DFT results

PBE+U run on orthorhombic DyCo₃O₆ (Cmmm) finished: lattice constant a = 6.842 Å, lattice constant b = 9.854 Å, lattice constant c = 3.321 Å
r²SCAN run on Ta3AlC2 (P63/mmc), +1% uniaxial strain along [0001] finished: mean transverse strain = -0.225 %
r²SCAN run on TlF, two-dimensional crystal finished: electron affinity = 2.03 eV
PBE run on orthorhombic GaAl₂Sb₂As (Imm2) finished: transverse speed of sound in a polycrystal = 2.684 km/s, elastic Debye temperature = 292.4 K, hole mass (harmonic mean over directions) = 0.103 m_e
PBE run on GaSb, two-dimensional crystal finished: work function = 4.53 eV
SevenNet-0 (machine-learned potential) run on PtIn2 (Fm-3m), at 3 GPa finished: volume = 22.0 Å³/atom [lab value: PtIn2 (Fm-3m) at ambient pressure: volume 21.48 Å³/atom (diffraction)]
HSE06 run on orthorhombic TiSiO₄ (Cmmm) finished: computed smallest direct gap = 2.557 eV
r²SCAN run on orthorhombic Sr₂Tl₂NP (Pmmm), at a pressure of 2 GPa finished: lattice constant a = 4.501 Å, lattice constant b = 4.919 Å, lattice constant c = 7.240 Å, density = 6.516 g/cm³, mean distance to the nearest neighbour = 2.554 Å, shortest distance from Sr to its first shell of neighbours = 2.951 Å
PBEsol run on Si5C4Ge (Cm), +1% uniaxial strain along [100] finished: longest distance from Si to its first shell of neighbours = 1.978 Å, mean transverse strain = -0.198 %
PET-MAD-S 1.6+D3(BJ) (machine-learned potential) run on trigonal Ga₄Te₂SeS (P3m1), P3m1 atomic arrangement with 12% mixed pairs finished: volume = 26.5 Å³/atom
SevenNet-0 (machine-learned potential) run on trigonal Sc₂InGaO₆ (P3̄m1) finished: shear modulus (Hill average) = 40.91 GPa, Young's modulus (Hill average) = 113.2 GPa, elastic constant C11 = 238.8 GPa, elastic constant C12 = 196.9 GPa, elastic constant C13 = 85.89 GPa, elastic constant C33 = 257.8 GPa
r²SCAN run on PdNiGe2 (Pmn21), +2.25% biaxial strain in the (001) plane, other dimensions held finished: mean distance to the nearest neighbour = 2.439 Å, shortest distance from Pd to its first shell of neighbours = 2.427 Å, longest distance from Pd to its first shell of neighbours = 2.966 Å